First-principles data

| crystal | space group | system | experiment | functional | remark | result |
|---|---|---|---|---|---|---|
| Ti2Rh4SiGe | Cmmm | +1.5% biaxial strain in the (001) plane, other dimensions held | - | PBEsol | - | calculated band gap 0.00 eV |
| CuAlBr4 | I-4 | - | CuAlBr4 (P-42c): volume = 29.04 Å³/atom (293 K, diffraction) | PBEsol | - | volume 28.7 Å³ per atom |
| molybdenum nitride (Mo$_{2}$N) | #194 | - | - | r2SCAN | without LO-TO splitting | highest zone-center phonon frequency 563 cm⁻¹ |
| BeTe | F-43m | - | - | LDA | - | static dielectric constant 8.4 |
| calcium rhodium nickel germanide (CaRhNiGe$_{2}$) | #119 | - | - | SevenNet-l3i5 (machine-learned potential) | - | elastic constant C44 32.50 GPa; Poisson's ratio (Hill average) 0.345; longitudinal speed of sound in a polycrystal 4.389 km/s; transverse speed of sound in a polycrystal 2.135 km/s; elastic Debye temperature 274.0 K |
| TaZn$_{3}$ intermetallic | #187 | fixed TaAu$_{3}$ cell | - | optB88-vdW | - | density of states within about 0.2 eV of the Fermi level 0.575 states/eV per atom; mean Fermi velocity 5.043 10⁵ m/s |
| Sb3S2 | I4/mmm | - | - | vdW-DF2 | - | formation energy 0.13 eV per atom |
| PbB$_{2}$HfSe$_{6}$ | #148 | - | - | PBEsol | - | calculated band gap 0.99 eV |
| titanium molybdenum indium carbide (TiMoInC) | #186 | - | - | TM | - | formation energy -0.50 eV per atom |
| CoPSe | P213 | - | - | HSE06 | - | volume 14.3 Å³ per atom |
| TiAg$_{2}$ intermetallic | #129 | - | - | PET-OMat-S (machine-learned potential) | without LO-TO splitting | highest zone-center phonon frequency 288 cm⁻¹ |
| Eu$_{2}$SeTe | #59 | - | - | LDA | - | calculated band gap 0.00 eV |
| CaGeO$_{2}$S | #99 | - | - | MACE-MPA-0 (machine-learned potential) | - | shear modulus (Hill average) 56.08 GPa; Young's modulus (Hill average) 140.0 GPa; elastic constant C11 163.0 GPa; elastic constant C12 69.32 GPa; elastic constant C13 48.92 GPa; elastic constant C33 173.5 GPa |
| magnesium iron fluoride (MgFeF$_{6}$) | #148 | (0001) plane strained biaxially by +0.8% | - | PET-OMat-S (machine-learned potential) | without LO-TO splitting | highest zone-center phonon frequency 527 cm⁻¹ |
| Sr2Au3Sn | R-3m | - | - | rev-vdW-DF2 | - | formation energy -0.64 eV per atom |
| Na2YScTe4 | P2/m | - | - | HSE06 | - | formation energy -1.47 eV per atom |